Computed values

Compound & Symmetry & Case & experiment & Functional & Remark & Volume [A^3/atom] \\
\hline
SnGe$_{10}$Si & No. 6 & - & - & GFN1-xTB (tight binding) & - & 24.7 \\
EuSrNb$_2$O$_7$ & No. 36 & - & - & PBE+U & - & 14.5 \\
rock-salt TiC & - & +1% biaxial strain parallel to (111) & unstrained TiC (Fm-3m): volume = 10.13 Å³/atom (diffraction) & PBEsol & - & 10.0 \\
fcc Pd & - & - & volume = 14.75 Å³/atom (diffraction) & optB86b-vdW & - & 14.9 \\
ilmenite-type ZnTiO$_3$ & No. 148 & +2.4% [11-20] uniaxial strain & - & PBE & - & 10.7 \\
B2NAs & P-6m2 & - & - & r2SCAN+rVV10 & - & 13.5 \\
TiZrO4 & P21/m & - & - & LDA & - & 10.4 \\
TiIr$_3$O$_8$ & No. 65 & -1% [001] uniaxial strain & - & PBE & - & 10.8 \\
TaNb$_2$CN$_2$ & No. 12 & at 8 gigapascals & - & PBE & - & 10.7 \\
Bi$_2$OSI$_2$ & No. 115 & - & - & PBE+D3(BJ) & - & 26.7 \\
ordered MnS$_{0.5}$Se$_{0.5}$ & No. 187 & at 4 gigapascals & - & SevenNet-0 (machine-learned potential) & - & 13.7 \\
Se$_3$Cl$_2$ & No. 14 & +1.2% [100] uniaxial strain & - & LDA & - & 23.7 \\
zinc-blende AlN & - & - & AlN (P63mc): volume = 10.43 Å³/atom (diffraction) & PBE & - & 10.7 \\
cubic AlAs & - & -4.5% biaxial strain parallel to (001) & unstrained AlAs (F-43m): volume = 22.67 Å³/atom (diffraction) & PBEsol & - & 21.9 \\
In$_4$PN$_3$ & No. 215 & - & - & r2SCAN+SOC & - & 17.8 \\
Bi$_2$Te$_3$ & No. 166 & - & volume = 33.87 Å³/atom (diffraction) & PET-OMAD-S+D3(BJ) (machine-learned potential) & - & 31.5 \\
α-cristobalite SiO$_2$ & - & - & volume = 14.36 Å³/atom (301 K, diffraction) & PBE & - & 15.3 \\
MgZnSn2O6 & Pmc21 & - & - & SevenNet-l3i5+D3(BJ) (machine-learned potential) & - & 11.2 \\
ordered FeSe$_{0.25}$Te$_{0.75}$ & No. 99 & - & - & PBE+D3(BJ) & - & 19.6 \\
Ru$_3$Co & No. 187 & +1% biaxial strain parallel to (0001) & - & PET-OMat-S (machine-learned potential) & - & 13.3 \\
CaCu$_2$Si$_2$ & No. 139 & - & volume = 16.32 Å³/atom (diffraction) & PBEsol & - & 15.9 \\
Ge2SiN4 & I-42d & +2% biaxial strain in the (001) plane & - & PBEsol & - & 10.9 \\
LuGaO3 & P63/mmc & - & - & vdW-DF2 & - & 13.1 \\
TaW$_3$Se$_8$ & No. 25 & -1.5% biaxial strain parallel to (010) & - & GFN1-xTB (tight binding) & - & 18.1 \\
Zn4SSeTe2 & Cm & - & - & PET-MAD-S 1.6 (machine-learned potential) & - & 24.7 \\
ordered InSbSe$_{1.5}$Te$_{1.5}$ & No. 44 & -1% [001] uniaxial strain & - & PET-MAD-S 1.6 (machine-learned potential) & - & 28.4 \\
ordered Cd$_{0.8}$Hg$_{0.2}$Se & No. 186 & - & - & PBEsol & - & 28.4 \\
γ-Ge$_3$N$_4$ & - & - & - & PBE & - & 10.3 \\
Ga$_3$P$_2$Bi & No. 119 & - & - & r2SCAN & - & 23.8 \\
MnFeTe$_2$ & No. 164 & -1% [0001] uniaxial strain & - & PBE & - & 19.7 \\
CuZnNI & No. 160 & - & - & PBE & - & 18.0 \\
SnGeAs2 & I-42d & - & - & r2SCAN & doubtful: it relaxed to a cell whose proportions differ from the given one's by over 8% & 25.6 \\